Simulation summary

Crystal & Symmetry & Case & Theory & Net moment [μB per atom] & expt. \\
\hline
Mn3FeNi12 & P4/mmm & +3% biaxial strain in the (001) plane & GGA-PBEsol & 1.15 & - \\
CsCrP2Te7 & C2 & +1% uniaxial strain along [100] & GGA-PBE & 0.27 & - \\
LaCrGe3 & P6_3/mmc & -1.5% biaxial strain in the (10-10) plane & GGA-PBEsol & 0.23 & unstrained LaCrGe3 (hexagonal, P63/mmc): saturation moment per atom 0.25 μB \\
Cr2O3 & R-3c & at 10 GPa & GGA-PBE & 0.00 & - \\